Simulation summary

According to HSE06, Hg2Te3O8 in C2/c has an E_form of -0.69 eV atom⁻¹. At the r2SCAN level, BePdS2 in P42/mmc shows a density of 4.50 g/cm3, an E_compound − E_competing phases of 28 meV per atom and a crystal binding energy relative to isolated atoms of 4.27 eV atom⁻¹. At the r2SCAN level, LaAcGa₂O₆ in R32 shows a volume per atom of 12.1 Å³ per atom. According to r²SCAN+rVV10, BaSrTa2O7 in Immm has a volume per atom of 14.3 Å³ per atom. In the lab, BaSrTa2O7 (Immm) shows a volume of 14.35 Å³/atom (diffraction). According to HSE06, delta-magnesium borohydride has a calculated Eg^dir of 6.70 eV. According to r²SCAN+rVV10, delta-uranium trioxide has a net magnetization of 0.00 μB/atom. According to r²SCAN+rVV10, Ca₃Sn₄Te₇ in R3 has a hole effective mass in the heaviest direction of 0.34 m₀, a separation ΔE between the top valence band and the next lower band at the hole band edge of 0.57 eV, a minimum energy separation to the next conduction band for states near the CBM of 0.05 eV, a closest approach in energy of the top valence band to the next lower band around the VBM of 0.30 eV and a conduction-band complexity factor of 9.7. According to PBEsol, Sc₂AsTe in P6₃/mmc has a square-wire resistivity ρ (w = 8 nm, T = 300 K) of 29.1 μΩ cm.